When a P-on-O substitution (site 4 of 4) in W2GaCuO8 (space group P2) (sublattice concentration 1/16) is calculated with r²SCAN (remark: doubtful), the M_tot per cell is 1 Bohr magnetons and the largest atomic spin magnetic moment is 0.431 Bohr magnetons.
We ran RPBE on the neutral Nb vacancy in Co2Nb (space group Fd-3m) (supercell size: 24 atoms, chemical potential limit: Co-rich) (remark: doubtful: it includes the strain energy of another functional's geometry) and found that its ΔEf is 1.5 eV.
We ran PBE on the (001) surface plane of Fe (iron) (space group Fm-3m) (5.1 Å thin film) (remark: doubtful: it includes the strain energy of another functional's geometry) and found that its surface energy σ is 3.5 J/m². Experimentally, Fe (Im-3m) has a mean surface energy of 2.1 J/m² (generally measured just below the melting point).
We ran LDA on Ge2Sb2Se5 (space group Cm) and found that its cell volume per atom is 25 A^3/atom.
When Al4GaAs5 (space group Cm) is calculated with r²SCAN, the separation of the closest pair of atoms is 2.456 Å.
When the NiFe3B2(110) surface (space group Fmm2) (7.0 Å thin film) is calculated with MACE-MPA-0 (machine-learned potential), the surface energy σ is 2.7 J/m².
When ZnCuS2 (space group P3m1) is calculated with PBEsol, the cell volume per atom is 18 A^3/atom.
We ran AM05 on a neutral Al interstitial in Al2Ga3InAs6 (space group P3m1) (vs. pure elements, 36 atoms/cell) (remark: doubtful: it includes the strain energy of another functional's geometry) and found that its ΔEf is 2.8 eV.
When the orthorhombic perovskite magnesium metagermanate(100) surface (5.1 Å thin film) is calculated with HSE06@PBE, the ionization potential (IP) is 7.5 eV.
We ran PBEsol on the MoHfAs4(010) surface (space group Cm) (6.7 Å thin film) and found that its WF is 4.5 eV.
We ran PBE on CuAu-ordered Ga2SbAs (space group P-4m2) and found that its density ρ is 5.204 g/cm3, its average nearest-neighbor distance is 2.564 Å, its average nearest-neighbor distance around Sb (CN = 4) is 2.652 Å and its average nearest-neighbor distance around As (CN = 4) is 2.535 Å.
We ran PET-OMAD-S+D3(BJ) (machine-learned potential) on SnZnBr6 (space group R3) (remark: without LO-TO splitting) and found that its highest-frequency Γ mode without LO–TO splitting is 224 cm-1.
When the PtCoSi4(11-20) surface (space group R-3m) (3.9 Å thin film) is calculated with PBEsol, the DOS near EF (about ±0.2 eV) is 0.490 states/eV per atom.
We ran r²SCAN on a neutral interstitial Li atom in Al3GaN4 (space group Cm) (vs. pure elements, 32 atoms/cell) (remark: doubtful: it includes the strain energy of another functional's geometry) and found that its ΔEf is 3.5 eV.
We ran PBE on Mo2NbTaO8 (space group P-1) (remark: doubtful: the cell and its end members may not have kept one structure) and found that its mixing energy relative to TaMoO4 and NbMoO4 in the P21/c structure is -1.239 meV atom⁻¹.
We ran r²SCAN on the (11-20) surface of InGa2AlSb4 (space group R3m) (4.4 Å film) and found that its ionization potential (IP) is 5.1 eV.
We ran PBEsol on B1 lanthanum arsenide (remark: doubtful) and found that its DOS near EF (about ±0.2 eV) is 0.114 states/eV per atom.
We ran BLYP on a Sn-on-P substitution (site 4 of 7) in Al4Ga3P7 (space group R3m) (dopant: Sn, 14.3%) (remark: doubtful) and found that its M_tot per cell is 0.226 Bohr magnetons and its largest atomic spin magnetic moment is 0.107 Bohr magnetons.
When Zn5MgO6 (space group P31m) is calculated with rigid-ion Morse (force field) (remark: without LO-TO splitting), the highest-frequency Γ mode without LO–TO splitting is 653 cm-1.
When the InAl5N6(010) surface (space group C2/m) (8.9 Å thin film) is calculated with LDA, the electron affinity χ is 4.4 eV.
When MoWSe4 (space group C2/m) is calculated with rev-vdW-DF2, the harmonic average of the effective mass of holes over crystal directions is 0.969 m₀.
When the ZnMgO2(10-10) surface (space group R-3m) (3.5 Å thin film) is calculated with PBEsol, the electron affinity χ is 4.0 eV.
We ran PET-OMAD-S (machine-learned potential) on MoTi2HfN2 (space group C2) (remark: doubtful: the cell and its end members may not have kept one structure) and found that its mixing energy relative to Ti3MoN2 and Hf3MoN2 in the Imm2 structure is 8.236 meV atom⁻¹.
When HfGeSi4N8 (space group Pm) is calculated with MACE-MPA-0+D3(BJ) (machine-learned potential), the maximum zone-centre phonon frequency ω_max of the modelled cell is 991.5 cm-1.
When TiZrHf2O8 (space group I-4) is calculated with PBEsol (remark: doubtful: the cell and its end members may not have kept one structure), the mixing energy relative to HfZrO4 and HfTiO4 in the I41/a structure is 3.672 meV atom⁻¹.
When an ultrathin sheet of BiSbSe2Te (space group C2/m) (layer count 1) is calculated with PBE+D3(BJ), the ΔHf is -0.2 eV per atom.
We ran rSCAN on the antifluorite sodium telluride(111) surface (8.4 Å thin film) (remark: doubtful: it includes the strain energy of another functional's geometry) and found that its surface energy σ is 0.2 J/m².
When Sn3SiS8 (space group C2) is calculated with PBEsol (remark: doubtful), the harmonic average of the effective mass of holes over crystal directions is 0.915 m₀.
When the (11-20) surface of CuPt-ordered Ga2PAs (space group R3m) (6.0 Å film) is calculated with revPBE, the calculated bandgap is 0.5 eV. As measured, bulk Ga2PAs (alloy, F-43m) has a band gap of 2.0 eV (300 K).
When the (111) surface of L12 Fe3Pt (space group Pm-3m) (6.5 Å film) is calculated with PBE, the surface energy σ is 1.9 J/m².
We ran PBE on the AlIn2AsSb2(11-20) surface (space group P3m1) (6.7 Å thin film) and found that its calculated direct band gap is 0.544 eV.
When the Co2GeSi(001) surface (space group P2_1) (4.5 Å thin film) is calculated with PBE (remark: doubtful: it includes the strain energy of another functional's geometry), the surface energy σ is 1.7 J/m².